Calculated properties

Mg-Pt-Sn compound MgPtSn (F-43m, cubic) by HSE06 hybrid DFT => E_f -0.77 eV atom⁻¹
Ba2CdBr6 (barium cadmium bromide) (P-31m, trigonal) by HSE06 hybrid DFT => computed direct band gap 4.323 eV
CrPd5Cu2 (I4/mmm), on the lattice of CrNi5Cu2 by HSE06 hybrid DFT (remark: doubtful: it relaxed to a cell whose proportions differ from the given one's by over 8%) => mean density of states in a window of roughly ±0.2 eV centred on E_F 0.423 states/eV per atom, DOS spin polarization near E_F 33.55 %, largest atomic spin magnetic moment 3.482 μB
TaSe2 (P42/mnm) by HSE06 hybrid DFT => volume 23.0 Å³/atom [measured: TaSe2 (P63/mmc): volume = 21.58 Å³/atom (diffraction)]
Tl3AsS3 (R3m, rhombohedral), biaxially strained by +1.6% in the (0001) plane, cell otherwise fixed by vdW-DF-cx => computed E_g 0.80 eV
Ca-Pt-Zn compound Ca2PtZn2 (Immm, orthorhombic) by PET-OMat-S (machine-learned potential) => Voigt–Reuss–Hill shear modulus 23.19 GPa, E_VRH 60.86 GPa, Poisson's ratio (Hill) 0.312, polycrystalline longitudinal elastic wave velocity v_l 3.725 km/s, polycrystalline shear wave velocity 1.947 km/s, elastic Debye temperature θ_D 231.3 K
Ir-Pt-Al compound Ir3PtAl4 (R-3m, rhombohedral) by rev-vdW-DF2 => mean density of states in a window of roughly ±0.2 eV centred on E_F 0.723 states/eV per atom
Mg-Ta-Co compound MgTaCo2 (Fm-3m, cubic) by DFT-LDA (remark: doubtful) => E_f -0.17 eV atom⁻¹
Ru-Rh-Co-Cu compound Ru2Rh4CoCu (C222, orthorhombic) by GGA-PBEsol (remark: doubtful) => largest atomic spin magnetic moment 1.190 μB
TiSi3TaC5 (P3m1, trigonal) by r2SCAN meta-GGA => E_f -0.22 eV atom⁻¹
ZrAuCuIn (F-43m) by MGGAC (remark: doubtful) => average Fermi velocity 6.423 10⁵ m/s
Rh-Mn compound Rh5Mn (P-3m1, trigonal) by HSE06 hybrid DFT => net magnetic moment μ 0.65 μB/atom
SrCaZr2O6 (strontium calcium zirconium oxide) (Pmn21, orthorhombic) by GGA-PBEsol => volume 13.2 Å³/atom
Pb4Zn2Se5Te (P3m1, trigonal) by PET-MAD-S 1.6 (machine-learned potential) => E_f -0.54 eV atom⁻¹
lutetium dodecaboride (Fm-3m, cubic) by r2SCAN meta-GGA => volume 7.9 Å³/atom
6H-SiC (P63mc), +3.6% shear strain between [11-20] and [1-100] by HSE06 hybrid DFT => average distance from each atom to its closest neighbor 1.869 Å, distance from silicon to the closest atom in its first coordination shell 1.868 Å, maximum first-shell bond length around silicon 1.895 Å